First-principles data

Within DFT-LDA, ordered Sn₀.₅Ge₀.₅Te₀.₅Se₀.₅ (Cm) (4 + 4 superlattice) is found to have a volume of 26 Å³/atom.
Within PET-OMat-S (machine-learned potential), Cu₃Te₂ (P4mm) is found to have a volume of 20 Å³/atom.
Within PBE+D3(BJ), ordered Hf₀.₅Zr₀.₅STe₀.₅Se₀.₅ (P3m1) (2 + 2 superlattice) is found to have a formation energy of -1.4 eV/atom.
Within DFT (PBEsol), Fe₂Co₂NiPd (P3m1) (1 + 1 superlattice) is found to have a density of states within about 0.4 eV of the Fermi level of 1.224 states/eV per atom, a spin polarisation near the Fermi level of -55.26 % and a largest spin moment on one atom of 2.616 μB.
Within rev-vdW-DF2, a 2D sheet of In₂GaSe₄ (two layers, parallel, Se over Se) (remark: doubtful) is found to have a work function of 4.4 eV.
A 2D sheet of SnSSe (two layers, turned 180°, S over Se) was studied in r2SCAN+D3(BJ) (remark: doubtful), where its electron affinity equals 5.1 eV.
Within PBE+D3(BJ), a 2D sheet of SbGaSe₂S (two layers, turned 180°, Se over S) is found to have a binding energy of the two layers of 0.228 J/m².
RuCoZnSi (F-43m) was studied in SevenNet-l3i5 (machine-learned potential), where its shear modulus (Hill average) equals 31.89 GPa, its Young's modulus (Hill average) equals 91.10 GPa, its elastic constant C11 equals 262.6 GPa, its elastic constant C12 equals 185.6 GPa, its elastic constant C44 equals 28.11 GPa and its highest zone-centre vibration of the computed cell equals 249.5 cm⁻¹.
Within GFN1-xTB (tight binding), WZ gallium(III) arsenide is found to have a bulk modulus of 54 GPa. When GaAs (F-43m) is measured, the bulk modulus is 76.9 GPa.
Within MS2, a sheet of TaS2 (two layers, turned 180°, S over a hollow) is found to have a work function of 6.1 eV.
hcp nickel (P6₃/mmc) was studied in DFT (PBEsol), where its theoretical band gap equals 0.0 eV. Experiment gives Ni (phase not stated) a band gap of 0 eV (a metal, no gap).
ordered HfSn₀.₅Si₀.₅O₄ (I4̄m2) was studied in DFT-LDA, where its theoretical band gap equals 3.4 eV.
A sheet of NbS2 was studied in r2SCAN meta-GGA (remark: doubtful: it includes the strain energy of another functional's geometry), where its formation energy equals -1.2 eV/atom.
A 2D sheet of ordered In₀.₅Ga₀.₅S₀.₅Se₀.₅ was studied in vdW-DF2 (remark: doubtful), where its ionization potential equals 6.1 eV.
MnFe₂Co (Pmmm) was studied in SevenNet-0 (machine-learned potential), where its volume equals 11 Å³/atom.
ordered Sc₀.₅Al₀.₅N (I4₁/amd) was studied in SevenNet-0+D3(BJ) (machine-learned potential), where its volume equals 10 Å³/atom.
Within DFT (PBEsol), ordered Ta₀.₅Nb₀.₅SF₂ (P4/mmm) (1 + 1 superlattice) is found to have a formation energy of -2.0 eV/atom.
Within DFT (PBE), SnNi₃ (Pmmn) (remark: doubtful: it includes the strain energy of another functional's geometry) is found to have a formation energy of -0.2 eV/atom. In the lab, SnNi3 (LT, P63/mmc) shows a formation enthalpy of -0.258 eV/atom (298 K, nominal composition Ni0.74Sn0.26, tin solution calorimetry).
Within DFT (PBEsol), FeB-type hafnium monosilicide (Pnma) is found to have a volume of 17 Å³/atom. In experiments on it, the volume is 16.97 Å³/atom (diffraction).
ordered SnSTe₀.₅Se₀.₅ (P3m1) (2 + 2 superlattice) was studied in PBE+D3(BJ), where its density of states within about 0.4 eV of the Fermi level equals 0.258 states/eV per atom.
Within r2SCAN+D3(BJ), a 2D sheet of ordered In₀.₅Ga₀.₅S (two layers, turned 180°, S over Ga) (remark: doubtful) is found to have an ionization potential of 5.9 eV.
ordered InSb₀.₇₅As₀.₂₅ (Cm) was studied in DFT (PBE) (remark: doubtful), where its density equals 5.374 g/cm³.
GeNbCSn (P3m1) was studied in PET-MAD-S 1.6 (machine-learned potential) (remark: doubtful: it relaxed to a cell whose proportions differ from the given one's by over 8%), where its elastic constant C44 equals 25.89 GPa and its highest zone-centre vibration of the computed cell equals 613.6 cm⁻¹.
Hf2TiCrN4 (P-3m1) (1 + 1 superlattice) was studied in DFT (PBE), where its density equals 9.788 g/cm³, its mean distance to the nearest neighbour equals 2.194 Å, its lattice constant a equals 3.068 Å, its lattice constant c equals 10.68 Å, its mean distance from Ti to its 6 nearest neighbours equals 2.191 Å and its mean distance from Cr to its 6 nearest neighbours equals 2.156 Å.